Simulation summary

When PrRu4P12 [Im-3] is calculated with DFT (PBEsol), the lattice constant a is 8.026 Å. In the lab, it shows a = 8.042 Å (filled skutterudite). When LiBa4Ga5Se12 (lithium barium gallium selenide) [P-421c, tetragonal] is calculated with r²SCANh, the lattice constant a is 13.702 Å and the lattice constant c is 6.551 Å. Experiment gives it a = 13.591, c = 6.515 Å (93 K, diffraction).